How well do first-principles methods describe C15 NpNi2?

### Lattice constant a
| source | value | notes |
|---|---|---|
| lab | 7.098 Å | powder diffraction |
| PBEsol | 6.922 Å | calculated |

### Volume
| source | value | notes |
|---|---|---|
| lab | 14.90 Å³/atom | diffraction |
| HSE06 | 15.07 Å³/atom | calculated |
| PBEsol | 13.82 Å³/atom | calculated |
| PET-OMat-S (machine-learned potential) | 14.43 Å³/atom | calculated |
| rVV10 | 15.13 Å³/atom | calculated |
| HISS | 15.38 Å³/atom | calculated |
| r2SCAN | 14.89 Å³/atom | calculated |

### Net moment
| source | value | notes |
|---|---|---|
| lab | 0.333 μB | saturation moment per atom, cubic Laves phase (MgCu2 type), magnetization |
| HSE06 | 1.341 μB/atom | calculated |
| rVV10 | 1.297 μB/atom | calculated |
| HISS | 1.345 μB/atom | calculated |
| r2SCAN | 0 μB/atom | calculated |
| LDA | 1.139 μB/atom | calculated |
| r2SCAN+SOC | 1.235 μB/atom | calculated |
| PBEsol | 1.213 μB/atom | calculated |